Calculated properties

- ScCu2Zn2 in P21/m: DFT-r2SCAN enthalpy of formation -0.21 eV atom⁻¹
- GaS in R3m: DFT-HSE06 computed direct band gap 2.73 eV, computed band gap with SOC 2.33 eV [expt.: GaS (3-layer polytype, R3m): band gap = 2.53 eV (nanostructure, optical); GaS (P63/mmc): smallest direct gap = 3.05 eV]
- CsTlO2 in R-3m: r²SCAN shifted to the HSE06 gap zero-frequency electronic refractive index 2.21, clamped-ion dielectric permittivity ε(∞) 4.90, refractive index at 589 nm 2.37, Δn(λ → ∞) 0.130, Δn(589 nm) 0.109, lowest photon energy with direct absorption coefficient α_dir ≥ 1 μm⁻¹ 2.40 eV
- La6SbSe5 in #12: r²SCAN+rVV10 elastic stiffness C11 118 GPa, elastic stiffness C12 38.8 GPa, elastic stiffness C13 57.9 GPa, elastic stiffness C22 119 GPa, elastic stiffness C23 58.1 GPa, elastic stiffness C33 99.3 GPa
- Er2CuB4O10 in P21/c: DFT-r2SCAN Pugh ratio (K/G) 1.72, longitudinal sound velocity 7.49 km s⁻¹, transverse sound velocity 4.29 km s⁻¹, average speed of sound 4.76 km s⁻¹, θD 684 K, theoretical minimum κL 2.1 W/(m·K)
- Rb3CdMn2Cl9 in P-3m1: r²SCAN+U+rVV10 closest Mn–Cl contact distance 2.51 Å, closest Cd–Cl contact distance 2.59 Å, closest Rb–Cl contact distance 3.58 Å
- Ba2MgIn4Sn3 in P-4m2: DFT-r2SCAN Vzz(Ba) 1.59 ×10²¹ V/m², Ba-site field-gradient asymmetry parameter 0.83, Ba quadrupolar coupling constant CQ (absolute value) 9.10 MHz, maximum barium nuclear quadrupole resonance (NQR) frequency 5.05 MHz, Vzz(Mg) -0.89 ×10²¹ V/m², Mg-site field-gradient asymmetry parameter 0.00
- Nb2V in #139: DFT-r2SCAN incompressibility 153 GPa
- CaCu2F8 in #97: r²SCAN + spin-orbit coupling hole-band spin splitting 0.00 meV, magnitude of the conduction-band spin splitting 0.00 meV
- CGaHfTi in #164: DFT-r2SCAN enthalpy of formation -0.82 eV atom⁻¹
- PdScSn2 in #123: DFT-r2SCAN volume 20.2 A^3/atom
- As2BaFeIr in #119: DFT-r2SCAN density of states at the Fermi energy 0.65 per eV per atom
- K2CuTaSe4 in Fddd: r²SCAN+rVV10 modulus of rigidity 10.2 GPa, Young's modulus 26.7 GPa, Poisson's ratio ν 0.31, crystallographic density Dx 4.66 g/cm3, bulk modulus 21.5 GPa, universal elastic anisotropy index 2.0
- TiIrPd in Cmcm, 193Ir Mössbauer spectrum: DFT-r2SCAN isomeric shift of iridium referred to Ir metal 1.01 mm/s
- AsNb2Ti in #82: DFT-r2SCAN incompressibility 175 GPa
- BiPuRh in #62: DFT-r2SCAN abs(m_spin) on Pu (SOC) 4.62 Bohr magnetons, abs(m_spin) on Rh (SOC) 0.21 Bohr magnetons
- YAuAl2 in Cmcm: DFT-r2SCAN Vzz(Y) 4.25 ×10²¹ V/m², Y-site field-gradient asymmetry parameter 0.87, Vzz(Al) 0.94 ×10²¹ V/m², Al-site field-gradient asymmetry parameter 0.25, Al quadrupolar coupling constant CQ (absolute value) 3.34 MHz, maximum aluminum nuclear quadrupole resonance (NQR) frequency 0.989 MHz
- C12H6N2S4 in #14: r²SCAN+rVV10 Bader partial charge averaged over C sites 0.07 e, Bader partial charge averaged over H sites 0.09 e, Bader partial charge averaged over N sites -1.26 e, Bader partial charge averaged over S sites 0.28 e
- GaSi2V5 in #140: DFT-r2SCAN interband ε2 at 3 eV 17, interband ε2 at 5 eV 7.1
- InBF4 in Pmn21: DFT-r2SCAN electron effective mass along b 0.75 m0, effective mass of electrons along the crystallographic a axis 0.98 m0, effective mass of electrons along the crystallographic c axis 1.1 m0
- Ca2GaPSb in #11: r²SCAN+rVV10 CIELAB lightness L* 65, CIE a* 1, CIELAB b* (+ yellow, − blue) -1, C* 2
- Mn2FeNiN in P4/mmm: DFT-r2SCAN interband ε2 at 0.5 eV 25, interband ε2 at 0.75 eV 28, interband ε2 at 1 eV 26, interband ε2 at 1.25 eV 20, interband ε2 at 1.5 eV 15, interband ε2 at 2 eV 18
- C3H7N2NaO5 in #19: DFT-r2SCAN r2SCAN band gap before spin-orbit correction 3.89 eV
- Al8Rh2Sr in #55: DFT-r2SCAN number of electrons in occupied 4d states per Rh atom 8.5, centroid of the occupied Rh 4d PDOS (EF = 0) -3.68 eV, number of electrons in occupied 3p states per Al atom 2.2, centroid of the occupied Al 3p PDOS (EF = 0) -3.61 eV